Computed values

With r2SCAN+rVV10, we obtain for Pb(OH)2 [Pna21, no. 33] a volume per atom of 13.2 Å³ per atom.
With r2SCAN meta-GGA, we obtain for TlSbS2 [P21/c, no. 14] a volume per atom of 27.3 Å³ per atom. In experiments on TlSbS2 (P-1), the volume is 26.66 Å³/atom (diffraction).